At the PBEsol+SOC level, BaF6Ti in No. 166 (-1.2% uniaxial strain parallel to [11-20]) shows a computed energy gap of 4.54 eV.

According to HSE06 hybrid DFT, LiAlSe2 in P-3m1 has a computed energy gap of 2.64 eV. Experimentally, LiAlSe2 (Pna21) has a band gap of 3.6 eV (powder, optical band gap).

According to LAK, antifluorite Mg2Si (under biaxial strain of +2% in the (111) plane) has a computed energy gap of 0.63 eV. Experimentally, unstrained Mg2Si (antifluorite, Fm-3m) has a band gap of 0.77 eV (0 K, indirect).

At the DFT-LDA level, GaInMg5 in No. 123 shows a computed energy gap of 0.00 eV.

According to TASK, C5GeSi4 in No. 119 (keeping the SnSi4C5 lattice) has a computed energy gap of 2.00 eV.

At the HSE06 hybrid DFT level, Ni7Ag in Fm-3m shows a computed energy gap of 0.00 eV.

At the r2SCAN+rVV10 level, MgPb5Te7Zn in No. 160 shows a computed energy gap of 0.61 eV.

At the HSE06 hybrid DFT level, AuZn4Zr in No. 191 (under biaxial strain of +1.6% in the (11-20) plane) shows a computed energy gap of 0.00 eV.

According to r2SCAN0, Mg4Se5Zn in No. 119 has a computed energy gap of 4.26 eV.

At the WC level, F6IrNaTl2 in No. 225 (keeping the K2NaIrF6 lattice) shows a computed energy gap of 1.55 eV.

According to HSE06 hybrid DFT, TaNb3V4Al4 in Pmm2 (+1% biaxial strain in the (001) plane) has a computed energy gap of 0.00 eV.

At the HISS level, PbS2 in No. 166 shows a computed energy gap of 0.00 eV.

According to GGA-PBEsol, CdRh5 in No. 123 (-1.2% uniaxial strain parallel to [110]) has a computed energy gap of 0.00 eV.

At the HISS level, B2La2NiPtRh4 in No. 139 shows a computed energy gap of 0.00 eV.

At the HSE06 hybrid DFT level, Al7Pt in No. 225 shows a computed energy gap of 0.00 eV.

At the HSE06 hybrid DFT level, Pb3ZnSnTe5 in R3m (remark: doubtful: so small a gap may close between the k-points) shows a computed energy gap of 0.08 eV.

According to DD-RSH-CAM, KO3Ta in No. 221 has a computed energy gap of 4.61 eV. When KO3Ta (Pm-3m) is measured, the band gap is 3.55 eV (295 K, spectroscopic ellipsometry).

At the HSE06 hybrid DFT level, Li2NaS4Ta in No. 111 (under biaxial strain of +3% in the (001) plane) shows a computed energy gap of 4.18 eV.

According to TASK, GeMg2 in No. 189 has a computed energy gap of 0.00 eV. Experimentally, GeMg2 (cubic, Fm-3m) has a band gap of 0.55 eV.

At the r2SCAN meta-GGA level, Al4CuPd2 in No. 123 shows a computed energy gap of 0.00 eV.

According to r2SCAN meta-GGA, INa2O6Sc in No. 148 has a computed energy gap of 3.08 eV.

At the B1WC level, MgS3Zn2 in No. 119 (P = 3 GPa) shows a computed energy gap of 3.66 eV.

According to HISS, Nb4S3Se5 in No. 156 (-2.4% uniaxial strain parallel to [1-100]) has a computed energy gap of 0.00 eV.

According to DD-r2SCANH, K2CdZrO4 in I-4 has a computed energy gap of 5.81 eV.